First-principles data

| crystal | space group | system | functional | remark | mean atomic volume [Å^3/atom] | experiment |
|---|---|---|---|---|---|---|
| Ag1 Ni4 Pd1 Sn8 | C2/m | -1% biaxial strain in the (001) plane | DFT (r2SCAN) | - | 19.2 | - |
| LiAgMoO4 | I-4 | - | MACE-MPA-0 (machine-learned potential) | - | 16.9 | - |
| Ga1 Sr2 Zn1 | R3m | - | PET-OMat-S (machine-learned potential) | - | 34.8 | - |
| C22H14N2 | P2_1/c | - | HSE06+D3(BJ) | - | 9.1 | volume 9.59 Å³/atom (293 K, diffraction) |
| 6H-Ba3SrTa2O9 | - | at 9 GPa | DFT (PBEsol) | - | 15.0 | Ba3SrTa2O9 (P63/m) at ambient pressure: volume 16.35 Å³/atom (diffraction) |
| Ba1 Ge1 O5 Zr1 | C2/c | - | DFT (PBEsol) | - | 14.9 | - |
| KCl3 | R-3m | - | DFT (PBEsol) | - | 38.4 | - |
| BT2 (BaTi2O5) | Pnma | +1.6% uniaxial strain along [010] | rigid-ion Morse (force field) | - | 13.9 | unstrained BaTi2O5 (C2): volume 12.70 Å³/atom (293 K, diffraction) |
| TiMoS4 | P-6m2 | +2% biaxial strain in the (0001) plane | GFN1-xTB (tight binding) | doubtful: it relaxed to a cell whose proportions differ from the given one's by over 8% | 18.2 | - |
| Ge4 Nb3 Ti1 Y2 | C222 | - | DFT (PBEsol) | - | 18.9 | - |
| Al3 Mo13 | Amm2 | - | hybrid DFT (HSE06) | - | 15.3 | - |
| Al1 Au2 Zr1 | P6_3/mmc | -2.4% biaxial strain in the (0001) plane | DFT (r2SCAN) | - | 18.1 | - |
| Ag7 Cu1 | Fmmm | - | TM | - | 16.2 | - |
| pyrochlore calcium pyrotantalate | - | +1.6% uniaxial strain along [111] | DFT (PBEsol) | - | 13.0 | unstrained Ca2Ta2O7 (Fd-3m): volume 12.67 Å³/atom (diffraction) |
| Pd8 Te1 | I4/mmm | - | MACE-MPA-0 (machine-learned potential) | - | 16.0 | - |
| wurtzite cadmium(II) telluride | P6_3mc | - | DFT (PBEsol) | - | 33.9 | CdTe (F-43m): volume 34.01 Å³/atom (diffraction) |